Calculated properties

formula & space group & method & remark & result & experiment \\
\hline
CsN3 & C2/m & HSE06 & - & calculated least direct gap 5.73 eV & - \\
AgCsF$_{2}$ & P3$_{1}$21 & r²SCAN & - & formation energy -1.99 eV/atom & - \\
Mg$_{5}$GeAs$_{2}$ & R$\bar{3}$m & r²SCAN+rVV10 & - & net magnetic moment 0.00 μB/atom & - \\
BiGeTaO$_{6}$ & P$\bar{4}$2$_{1}$m & r²SCAN+rVV10 & - & density 8.44 g/cm³; energy above competing phases 147 meV/atom; cohesive energy 5.70 eV/atom & - \\
TlZnY$_{2}$ & Fm$\bar{3}$m & r²SCAN & the magnetic order is undecided & net magnetic moment 0.08 μB/atom & - \\
Be$_{3}$Cu$_{2}$S$_{5}$ & I$\bar{4}$m2 & PBE & - & formation energy -0.69 eV/atom & - \\
Rh$_{2}$Mg$_{2}$Ba & I4/mmm & r²SCAN & - & density 5.92 g/cm³; cohesive energy 3.56 eV/atom; states at Fermi level 0.31 per eV per atom & - \\
Sm$_{3}$K$_{2}$H$_{3}$S$_{4}$ & P$\bar{3}$m1 & HSE06 & 4f levels left out & calculated least direct gap 2.73 eV & - \\
Co$_{3}$Th$_{7}$ & P6$_{3}$mc & LDA & - & density 12.70 g/cm³; states at Fermi level 1.13 per eV per atom & - \\
Li$_{2}$SiF$_{6}$ & P2$_{1}$2$_{1}$2 & HSE06 & - & calculated band gap 10.86 eV & - \\
BiAcTe & Pnma & r²SCAN & - & volume 36.0 Å³/atom & - \\
MgSO$_{4}$ & Pmn2$_{1}$ & HSE06 & - & formation energy -2.00 eV/atom & MgSO4 (phase not stated): formation enthalpy -1278 kJ/mol (298 K) \\
CaH$_{3}$N & P2$_{1}$/c & r²SCAN & - & volume 12.0 Å³/atom & - \\
LaCuOTe & P4/nmm & HSE06 & - & calculated least direct gap 2.21 eV & band gap 2.31 eV (298 K, bulk sample) \\
NiYTeO$_{6}$ & P$\bar{3}$1c & r²SCAN & the magnetic order is undecided & largest atomic moment 0.85 μB; magnetisation 0.11 T; lead of parallel spins over the best other order 0.0 meV per magnetic atom & - \\
NiRhOF7 & C2/m & r²SCAN+U & - & formation energy -1.63 eV/atom & - \\
Fe$_{4}$Rb$_{3}$Cl$_{12}$ & R$\bar{3}$ & r²SCAN+U+rVV10 & - & density 3.17 g/cm³; energy above competing phases 47 meV/atom & - \\
MgHSCl & P6$_{3}$mc & r²SCAN+rVV10 & - & formation energy -1.29 eV/atom & - \\
ordered ZnTe$_{0.75}$S$_{0.25}$ & Pmn2$_{1}$ & DD-RSH-CAM with spin-orbit coupling & - & calculated excess of the least direct gap over the band gap by DD-RSH-CAM 0.00 eV & - \\
PbI$_{2}$ & Pbcn & PBE & - & volume 47.0 Å³/atom & PbI2 (R-3m): volume 41.84 Å³/atom (diffraction) \\
VO & Pmmn & r²SCAN+U+rVV10 & - & net magnetic moment 0.00 μB/atom & - \\
ordered Ba$_{0.25}$Sr$_{0.75}$CoO$_{3}$ & P$\bar{1}$ & r²SCAN+U & - & volume 11.7 Å³/atom & - \\
Li3RuO4 & I-43m & r²SCAN & - & largest atomic moment 1.42 μB; magnetisation 0.00 T; lead of parallel spins over the best other order -16 meV per magnetic atom & - \\
BeZnSe$_{2}$ & I$\bar{4}$2d & HSEsol & - & calculated band gap 3.45 eV & - \\